Simulation summary

Formula	Symmetry	Theory	Resistivity ρ at 300 K [μΩ-cm]	experimental value
SnAs3	R-3m	r²SCAN	28.2	-
Mg2BaGe2	I4/mmm	GGA-PBEsol	56.8	-
AcNiSi3	I4mm	GGA-PBEsol	12.8	-
ZnIr2Hf	Fm-3m	r²SCAN	8.4	-
rock-salt tantalum(IV) carbide	Fm-3m	r²SCAN	19.2	resistivity 25 μΩ cm (295 K, handbook value)
BaZn2SnBi	P4/nmm	r²SCAN	31.8	-
L12 AlZr3	-	GGA-PBEsol	32.4	resistivity 93 μΩ cm (293 K)
Ni2LiSi	Fm-3m	r²SCAN	6.4	-
Sn2Al2Ra3	Immm	r²SCAN	90.5	-
ThLu2S	R-3m	GGA-PBEsol	33.6	-
Pd2Li7	P-3m1	r²SCAN	14.5	-
Mg2BaLi2Si2	R-3m	GGA-PBEsol	65.3	-